GeBi2Te4 (R-3m, #166) / rVV10 / volume: 33.9 Å³/atom; vs experiment: volume = 29.61 Å³/atom (diffraction)